Compound; Symmetry; Case; Method; Remark; Result; experiment
K2P3; Fddd; neutral K vacancy (8-fold site), 40-atom cell, P-rich; r2SCAN+D3(BJ); -; formation enthalpy 0.93 eV; -
SrCa5Zn4; P4/mmm; (110) surface, 10.4 Å film; DFT-r2SCAN; -; surface energy per unit area 0.61 J m⁻²; -
BaRh2Si2; P21/c; -; DFT-r2SCAN; -; "a-axis length 7.923 Å; b lattice parameter 6.718 Å; c 7.685 Å; conventional unit-cell parameter β 91.36 °"; a = 7.926, b = 6.645, c = 7.679 Å (single crystal, single-crystal diffraction, on the paper's own axes)
Pt4Pd4Zn; I4/mmm; -; PBEsol+DMFT; -; computed band gap 0.00 eV; -
Sc4InAl2N7; R-3m; Zn substituting for Al, 25% Zn; r2SCAN+D3(BJ); doubtful: the moment doesn't fit the electron count, so bands are partly filled on this k-mesh; "total magnetic moment per cell 0.531 Bohr magnetons; largest local spin magnetic moment μ_spin 0.290 Bohr magnetons"; -
Zr4NiSi4; C2/m; neutral vacant silicon site (10-fold site), 27-atom host supercell; DFT-HSE06; doubtful: the average over energy may be far from the value at the Fermi level itself, and can even change the other way; D(E) averaged from about 0.4 eV below to about 0.4 eV above EF 0.399 states/eV per atom; -
SrFeRhP2; I-4m2; -; WC; -; D(E) averaged from about 0.4 eV below to about 0.4 eV above EF 0.469 states/eV per atom; -
Hf3CP; Cmcm; B substituting for C, 1 in 6; r2SCAN+SOC; -; D(E) averaged from about 0.4 eV below to about 0.4 eV above EF 0.374 states/eV per atom; -
LaBiPbSnO6; R3; -; DFT-PBEsol; -; "⟨ε∞⟩ 5.944; n∞ (orientational average) 2.438"; -
Cd3HgS3Se; Cm; mercury-site gold, substituted fraction x = 1/4; EV93; doubtful: the moment doesn't fit the electron count, so bands are partly filled on this k-mesh; "computed widest band gap in the vicinity of the Fermi level 0.765 eV; computed energy gap between occupied and unoccupied states 0.000 eV"; -
YRh2As2; P4/nmm; neutral vacant yttrium site, 30-atom host supercell; DFT-r2SCAN; -; "average outward movement of the atoms coordinating the defect site -0.002 Å; maximum change in position of a host atom 0.069 Å"; -
Ag8Ge(100); I4/mmm; 17.2 Å slab; DFT-HSE06; -; work function 3.97 eV; -
Ti2CF2; P-3m1; sheet, 1 layer; HSE06+D3(BJ); -; computed band gap 0.00 eV; -
α-cristobalite GeO2; P4_12_12; germanium-site gallium, substituted fraction x = 1/8; PBEsol+D3(BJ); -; "computed widest band gap in the vicinity of the Fermi level 3.359 eV; computed energy gap between occupied and unoccupied states 0.000 eV"; undoped GeO2 (rutile, P42/mnm): band gap 4.68 eV
Ta2ReS5Se; Cm; -; rVV10; -; bulk modulus B 54 GPa; -
ZrNiCuAl; P-3m1; neutral vacant nickel site, 32-atom cell, chemical potentials of the pure elements; PET-OMat-S (machine-learned potential); -; formation enthalpy 1.83 eV; -
Hf9Zr3N5F; Cm; middle one of the dopant pairs; DFT-HSE06; -; D(E) averaged from about 0.4 eV below to about 0.4 eV above EF 0.380 states/eV per atom; -
TiTa2NbMo4; R-3m; neutral vacant niobium site, 32-atom cell, chemical potentials of the pure elements; DFT-r2SCAN; -; formation enthalpy 4.27 eV; -
TiTa4Nb5; P4/mmm; (101) surface, 9.6 Å film; DFT-PBEsol; doubtful; D(E) averaged from about 0.2 eV below to about 0.2 eV above EF 1.214 states/eV per atom; -
Ca3Ag2Zn; P4/mmm; (110) surface, 7.7 Å film; DFT-HSE06; -; D(E) averaged from about 0.2 eV below to about 0.2 eV above EF 0.604 states/eV per atom; -
ZrNbNiSi2; C2/m; -; PET-OMat-S (machine-learned potential); -; bulk modulus B 172 GPa; -
BaSrMgAs2; Cmc21; (100) surface, 9.0 Å film; DFT-PBEsol; -; ionization potential (IP) 3.50 eV; -
BaRhPt2Ga4; R-3m; neutral vacant gallium site (13-fold site), 32-atom cell, chemical potentials of the pure elements; r2SCAN+SOC; doubtful: it includes the strain energy of another functional's geometry; formation enthalpy 1.33 eV; -
HfZrSeSTe2; C2/m; -; rev-vdW-DF2; -; ΔHf -1.16 eV per atom; -
Ti2In(11-20); P6_3/mmc; 7.0 Å slab; SevenNet-0 (machine-learned potential); -; surface energy per unit area 1.42 J m⁻²; -
V2Ni13; P-1; -; optPBE-vdW; -; computed band gap 0.00 eV; -
Cs5HBr4; I4/mmm; -; DFT-PBEsol; -; "elastic stiffness c13 3.34 GPa; elastic stiffness c33 27.72 GPa; elastic stiffness c44 3.21 GPa; Voigt-Reuss-Hill Poisson ratio ν_VRH 0.291; polycrystalline longitudinal sound velocity 2.298 km s⁻¹; aggregate shear-wave velocity VS 1.248 km s⁻¹"; -
Au9Ag2Sn; P4/mmm; neutral Sn-on-Ag antisite, 24-atom cell; DFT-HSE06; -; D(E) averaged from about 0.4 eV below to about 0.4 eV above EF 0.274 states/eV per atom; -
ordered CdS0.5Te0.5(100); Pmn2_1; 13.1 Å slab; DFT-r2SCAN; -; surface energy per unit area 0.30 J m⁻²; -
La5FeAg2; -; slab model of the (010) surface, film thickness ~12 Å, plane indexed on the ordered lattice, Ce replacing the outermost La atoms; DFT-HSE06; -; computed band gap 0.00 eV; -
Sc3Ni2Ga(110); P4/mmm; 9.0 Å slab; DFT (LDA); doubtful: it includes the strain energy of another functional's geometry; surface energy per unit area 1.50 J m⁻²; -
chalcopyrite ZnSnAs2; -; zinc-site manganese, substituted fraction x = 1/8; HISS; -; "computed widest band gap in the vicinity of the Fermi level 1.048 eV; computed energy gap between occupied and unoccupied states 1.048 eV; total magnetic moment per cell 5 Bohr magnetons; largest local spin magnetic moment μ_spin 4.527 Bohr magnetons"; undoped ZnSnAs2 (I-42d): band gap 0.67 eV